Calculated properties

Within r²SCAN+rVV10, the wurtzite-derived zinc silicon nitride(100) surface is found to have a γ_surf of 2.38 J/m^2. ZnEr2Ge4 (Amm2) was studied in r²SCAN+rVV10, where its volume equals 19.5 A^3/atom. Nb2CAs MAX phase (P63/mmc) was studied in r2SCAN, where its volume equals 14.4 A^3/atom. Within r²SCAN+rVV10, Sn2AuNi (P-3m1) is found to have a magnetic moment of 0.00 μ_B/atom. Ti2SiAs3 (P-4m2) was studied in linear response in r²SCAN, where its λ equals 0.43. Within r2SCAN, KNa2AuO2 (Pnnm) is found to have a computed band gap Eg of 2.57 eV. Within the Boltzmann equation for a metal (r²SCAN, scaled by Ziman's formula, with PBEsol's spin-orbit correction), Mo3Ta (Fm-3m) is found to have a phonon-limited electrical resistivity at 77 K from the Ziman formula of 0.69 uOhm cm. the VLaN3(111) surface (C2/m) was studied in r2SCAN, where its ionization potential (IP) equals 4.02 eV. Within r2SCAN, GaCoMnV (F-43m) is found to have a maximum on-site magnetic moment of 2.23 μB, a Js of 0.00 T and a magnitude of the spin polarization at the Fermi level of 95 %. Experiment gives GaCoMnV (alloy, Fm-3m) a saturation moment per atom of 0.0925 μB (5 K, magnetization). Within r2SCAN, the AgCa2Si3(012) surface (Fmmm) is found to have a work function φ of 3.75 eV. wolframite-type scandium niobate was studied in Slack's formula on r²SCAN's elastic constants, where its lattice thermal conductivity estimated with the Slack equation at 300 K equals 6.4 W/(m K). BeMgSi2Sb4 (I-4) was studied in r2SCAN, where its phonon thermal conductivity κph in the direction where it is highest, from the Boltzmann equation with r2SCAN at 300 K equals 23.07 W/(m K).